First-principles data

Q: What does LDA give for GaMnNbRu (F-43m) ((001) biaxial strain, ε = -1.5%)?
A: The magnetic moment is 0.2 μB/atom.

Task: estimate the PBEsol result for Co5Ni (Cmmm) (+1.6% uniaxial strain along [100], other dimensions held).
Answer: magnetic moment 1.5 μB/atom

Task: estimate the r2SCAN result for CrTi2NbN4 (R3m) (on the lattice of CrV2NbN4).
Answer: magnetic moment 0.3 μB/atom

Task: estimate the PBEsol result for Ni5Si (Cmmm) ((001) biaxial strain, ε = +1.6%).
Answer: magnetic moment 0.1 μB/atom

Q: What does MS-B86bl give for BiErZr (P4/nmm)?
A: The magnetic moment is 0.9 μB/atom.

Task: estimate the rev-vdW-DF2 result for GeI6Mn2 (P-31m).
Answer: magnetic moment 1.1 μB/atom

Task: estimate the BEEF-vdW result for Co2PtNi4 (Imm2).
Answer: magnetic moment 0.9 μB/atom

Q: What does PBEsol+SOC give for MnTiF6 (manganese fluorotitanate) (Fm-3m) ((111) biaxial strain, ε = -0.5%)?
A: The magnetic moment is 0.6 μB/atom.

Q: What does r2SCAN give for Bi4CrTe7 (C2/m) ((010) biaxial strain, ε = -0.8%)?
A: The magnetic moment is 0.3 μB/atom.

Task: estimate the PBEsol result for Co3Ti (R-3m) (using the WCo3 cell parameters).
Answer: magnetic moment 0.7 μB/atom

Task: estimate the r2SCAN result for Hf3O12RuSr4 (P4/mmm).
Answer: magnetic moment 0.1 μB/atom

Q: What does PBEsol give for Co2MoTi3 (P-3m1) (using the Ti3MoRh2 cell parameters)?
A: The magnetic moment is 0.0 μB/atom.

Q: What does PBEsol give for Fe5Ni2PdPt2 (P4/mmm) ((100) biaxial strain, ε = -1.2%)?
A: The magnetic moment is 1.6 μB/atom.

Task: estimate the r2SCAN result for Rb2LiNiF6 (Fm-3m) (spins alternating (111) planes).
Answer: magnetic moment 0.0 μB/atom

Q: What does MS-PBEl give for RbCuFeTe2 (I-4m2) (remark: not the ground state)?
A: The magnetic moment is 0.8 μB/atom.

Q: What does PBEsol give for Fe4Ga5Ir (P4/mmm)?
A: The magnetic moment is 0.2 μB/atom.

In experiments on unstrained Pt3V (I4/mmm), the saturation moment per atom is 0.025 μB (4.2 K, high-field magnetization to 150 kOe).
Q: What does PBEsol give for TiAl3-type Pt3V ((001) biaxial strain, ε = +2.4%)?
A: The magnetic moment is 0.1 μB/atom.

Q: What does HSE06 give for antifluorite dipotassium hexachlororhenate (Fm-3m) (+1.5% uniaxial strain parallel to [001]) (remark: not the ground state)?
A: The magnetic moment is 0.3 μB/atom.

Task: estimate the r2SCAN result for Ag2Co3Cu2 (Cm) (pressure: 10 GPa).
Answer: magnetic moment 0.8 μB/atom

Task: estimate the r2SCAN result for FeGa2MnPt4 (P4/mmm).
Answer: magnetic moment 1.0 μB/atom

Q: What does vdW-DF-cx give for FeCoPt (Pnma)?
A: The magnetic moment is 1.6 μB/atom.

Task: estimate the PBEsol+SOC result for AlCr3Pt12 (P4/mmm).
Answer: magnetic moment 0.5 μB/atom

Task: estimate the r2SCAN result for Cr3Fe (Cmcm) ((001) biaxial strain, ε = -1.6%).
Answer: magnetic moment 0.6 μB/atom

Q: What does r2SCAN-L give for Ba2CrMnO6 (Fm-3m) (pressure: 10 GPa)?
A: The magnetic moment is 0.5 μB/atom.